Calculated properties

Calculations on TlPb8O4Br9 (space group P4/n) with r²SCAN+rVV10 yield an atomic volume of 28.1 A^3/atom. With r²SCAN+rVV10, we obtain for SrBi2Te4 (space group Cmcm) an atomic volume of 35.7 A^3/atom. Calculations on Ba2Au4Ge3As (space group P-4m2) with DFT (r2SCAN) yield an atomic volume of 22.9 A^3/atom. With DFT (r2SCAN), we obtain for LiEuIrH6 (lithium europium iridium hydride) (space group F-43m) an atomic volume of 10.4 A^3/atom. With r²SCAN+rVV10, we obtain for Pb3Br5Cl (space group C2/m) an atomic volume of 36.6 A^3/atom. As measured, CsTm2Cu3Se5 (Cmcm) has a volume of 23.43 Å³/atom (diffraction). With DFT (r2SCAN), we obtain for CsTm2Cu3Se5 (cesium thulium copper selenide) (space group Cmcm) an atomic volume of 23.2 A^3/atom. With DFT (r2SCAN), we obtain for Tb3CuSnS7 (terbium copper tin sulfide) (space group P6_3) an atomic volume of 21.5 A^3/atom. With DFT (r2SCAN), we obtain for ScZrFe2 (space group P4/mmm) an atomic volume of 17.1 A^3/atom. Calculations on KCd2P3O10 (space group P2_1/m) with DFT (r2SCAN) yield an atomic volume of 13.1 A^3/atom. Calculations on Na3LaS3 (sodium lanthanum sulfide) (space group R-3) with r²SCAN+rVV10 yield an atomic volume of 25.5 A^3/atom. Calculations on C16H18BrNO4 (space group P2_1) with r²SCAN+rVV10 yield an atomic volume of 9.7 A^3/atom. Calculations on K4Ac3US8 (potassium actinium uranium sulfide) (space group R-3m) with r²SCAN+rVV10 yield an atomic volume of 29.8 A^3/atom. With r²SCAN+rVV10, we obtain for Rb2OsBr5Cl (space group I4mm) an atomic volume of 30.3 A^3/atom. Calculations on MgCu5Al7 (space group Imm2) with DFT (r2SCAN) yield an atomic volume of 14.3 A^3/atom. With DFT (r2SCAN), we obtain for the La-Ni-Ga-Al compound La2Ni4GaAl (space group P-3m1) an atomic volume of 18.4 A^3/atom. With DFT (r2SCAN), we obtain for HfZrP (hafnium zirconium phosphide) (space group Pnma) an atomic volume of 18.4 A^3/atom. With r²SCAN+rVV10, we obtain for Na3Ce2AgSe6 (sodium cerium silver selenide) (space group C2/m) an atomic volume of 25.3 A^3/atom. With DFT (r2SCAN), we obtain for NaBaRh4P4 (sodium barium rhodium phosphide) (space group Cmmm) an atomic volume of 19.2 A^3/atom. When MgIn2S4 (Fd-3m) is measured, the volume is 21.80 Å³/atom (diffraction). Calculations on MgIn2S4 (magnesium indium sulfide) (space group P-1) with r²SCAN+rVV10 yield an atomic volume of 23.8 A^3/atom. Calculations on the Fe-Al compound Fe2Al (space group P-3m1) with DFT (r2SCAN) yield an atomic volume of 12.3 A^3/atom. With DFT (r2SCAN), we obtain for Ac2PuN4 (actinium plutonium nitride) (space group I4/mmm) an atomic volume of 17.2 A^3/atom. With DFT (r2SCAN), we obtain for the Ba-Sr-Ca compound Ba3Sr3Ca2 (space group Pmmm) an atomic volume of 55.7 A^3/atom. With r²SCAN+U, we obtain for CaLaV2O6 (calcium lanthanum vanadium oxide) (space group Pm) an atomic volume of 11.4 A^3/atom. Calculations on the Ti-W-Rh compound Ti2WRh9 (space group R3m) with DFT (r2SCAN) yield an atomic volume of 14.0 A^3/atom. Calculations on CaRuSn2 (space group Cmcm) with DFT (r2SCAN) yield an atomic volume of 22.3 A^3/atom. Calculations on Ba3Ag2Sn7 (space group Cmmm) with DFT (r2SCAN) yield an atomic volume of 30.3 A^3/atom. With DFT (r2SCAN), we obtain for Sr2AlGe (strontium aluminum germanide) (space group Amm2) an atomic volume of 30.9 A^3/atom. Experiment gives Eu3GaO6 (Cmc21) a volume of 14.07 Å³/atom (diffraction). With DFT (r2SCAN), we obtain for Eu3GaO6 (europium gallium oxide) (space group Cmc2_1) an atomic volume of 14.1 A^3/atom. With DFT (r2SCAN), we obtain for SrCaGa4O8 (strontium calcium gallium oxide) (space group Imm2) an atomic volume of 13.9 A^3/atom. Calculations on BaMnV2O8 (barium manganese vanadium oxide) (space group P-3) with r²SCAN+U yield an atomic volume of 14.0 A^3/atom. Calculations on Rb2Ba6Sb5HO (space group I4/mcm) with r²SCAN+rVV10 yield an atomic volume of 36.4 A^3/atom. Calculations on the Sr-Mg-Ga compound Sr2Mg6Ga3 (space group P-62m) with DFT (r2SCAN) yield an atomic volume of 25.8 A^3/atom.